Calculated properties

Crystal	Symmetry	Functional	Remark	Estimated energy of the first Ce³⁺ 4f–5d absorption band [eV]
Ba2AcAlO5	I4/mcm	r2SCAN+U ΔSCF, scaled to measurement	in a strongly distorted host	3.75
Ba2SiS4	Pnma	PBEsol ΔSCF, scaled to measurement	-	3.21